Simulation summary

AgAlPd2 [No. 123]; DFT (PBEsol); orientationally averaged ρλ figure of merit 10.73 10⁻¹⁶ Ω m²; bulk resistivity × MFP, basal plane 12.18 10⁻¹⁶ Ω m²; ρλ along the c-axis 8.658 10⁻¹⁶ Ω m²; νH 0.341; polycrystalline longitudinal sound velocity 4.890 km s⁻¹; shear sound speed (polycrystalline) 2.404 km s⁻¹
Zn4SSeTe2 [P-42m]; r2SCAN meta-GGA (remark: without LO-TO splitting); top zone-centre optical mode 265 cm⁻¹
S3Se3SnW2 [No. 8], ε_biax = +0.8% in the (001) plane; r²SCAN50; theoretical band gap 2.5 eV
AgBaS2ScSe [No. 63], at 2 GPa; r2SCAN meta-GGA; volume per atom 23 Å3/atom
AgCNS [R3m]; DFT (PBEsol) (remark: without LO-TO splitting); top zone-centre optical mode 2164 cm⁻¹ [observed: AgCNS (C2/c): highest zone-centre phonon = 2150 cm⁻¹ (powder, Raman)]
WCuAl [P3112]; AM05+SOC (remark: doubtful: it includes the strain energy of another functional's geometry); E_form 0.2 eV/atom
Ag3Ba4LiP4 [No. 44]; MACE-MPA-0 (machine-learned potential); volume per atom 26 Å3/atom
TiPd3Si8 [Pm-3m], on the lattice of NiPd3Si8; SevenNet-0 (machine-learned potential) (remark: without LO-TO splitting); top zone-centre optical mode 285 cm⁻¹